{"compound": "EuY₄Ge₂Si₂", "space_group": "Cmce", "method": "PBE+U", "ΔEf [eV per atom]": -0.7}
{"compound": "ScAlCO", "space_group": "R-3m", "method": "DFT-r2SCAN", "calculated energy gap [eV]": 0.6}
{"compound": "bismuth scandium oxide", "space_group": "P4mm", "system": "at 5 GPa", "method": "DFT-r2SCAN", "calculated energy gap [eV]": 1.6}
{"compound": "MgSiSb2", "space_group": "R-3m", "method": "DFT-PBEsol", "volume [Å^3/atom]": 24}
{"compound": "YVCoAu", "space_group": "Amm2", "system": "at 2.5 GPa", "method": "DFT-PBE", "electronic DOS in a window of about ±0.2 eV centered on the Fermi energy [states/eV per atom]": 0.705, "mean magnitude of the group velocity on the Fermi surface [10⁵ m/s]": 2.294}
{"compound": "WMoO6", "space_group": "P4cc", "system": "-1.5% biaxial strain in the (001) plane", "method": "DFT-PBEsol", "remark": "doubtful", "harmonic mean of the directional hole effective masses [m_0]": 1.314}
{"compound": "gamma-nickel", "method": "DFT-PBEsol", "ρ [g/cm3]": 9.383, "average nearest-neighbor distance [Å]": 2.449, "lattice constant a [Å]": 3.463, "average nearest-neighbor distance at the 12-coordinate Ni site [Å]": 2.449, "expt.": "density = 8.91 g/cm³ (fc cubic, 293 K), a = 3.52 Å (fcc, 298 K)"}
{"compound": "HfGe₂SiO₈", "space_group": "P3", "method": "DFT-PBE", "ΔEf [eV per atom]": -2.3}
{"compound": "Cd₃SnTe₄", "space_group": "P4/mmm", "method": "DFT-PBEsol", "remark": "doubtful: it includes the strain energy of another functional's geometry", "ΔEf [eV per atom]": -0.3}
{"compound": "Hf₂Au", "space_group": "I4/mmm", "system": "+0.75% biaxial strain in the (001) plane", "method": "PET-MAD-S 1.6 (machine-learned potential)", "volume [Å^3/atom]": 20, "expt.": "unstrained Hf2Au (I4/mmm): volume = 20.19 Å³/atom (diffraction)"}
{"compound": "antiperovskite MgCo₃C", "method": "DFT-PBEsol", "total magnetic moment per atom [μB per atom]": 0.2}
{"compound": "NbVO₅", "space_group": "Cm", "system": "at 4 GPa", "method": "DFT-PBEsol", "volume [Å^3/atom]": 13}